| crystal | symmetry | system | theory | cell volume per atom [Å3/atom] | experiment |
|---|---|---|---|---|---|
| AsSb3STe5 | R3m | - | SCAN+rVV10 | 29.6 | - |
| Mg2CdZnO4 (magnesium cadmium zinc oxide) | P-4m2 | under an applied pressure of 8 GPa | GGA-PBEsol | 12.1 | - |
| TaHfInC (tantalum hafnium indium carbide) | P-6m2 | - | r²SCAN | 16.4 | - |
| HfRuFe4 | F-43m | - | TM | 12.9 | - |
| Ir2Al2Ge (iridium aluminum germanide) | P-3m1 | - | r²SCAN | 15.6 | - |
| YZn2Ge (yttrium zinc germanide) | P4/mmm | (001) biaxial strain, ε = +1.6% | PET-OMAD-S (machine-learned potential) | 18.5 | - |
| Zr2GeC | R-3m | - | r²SCAN | 16.5 | - |
| hafnium(IV) oxide (HfO2) | Pca2_1 | uniaxial [010] strain of -1% | GGA-PBEsol | 10.8 | unstrained HfO2 (P21/c): volume = 11.53 Å³/atom (diffraction) |